DFT results

orthorhombic CaAg (Cmcm, No. 63) by r²SCAN -> E_form -0.31 eV atom⁻¹ [experiment: formation enthalpy = -56 kJ/mol (by solution calorimetry)]
LaFe3CoP12 (R-3) by r²SCAN -> E_form -0.62 eV atom⁻¹
BaAgSb (P63/mmc) by r²SCAN -> E_form -0.93 eV atom⁻¹
tetragonal TiIrSn4 (P4/nbm, No. 125) by PBEsol -> E_form -0.26 eV atom⁻¹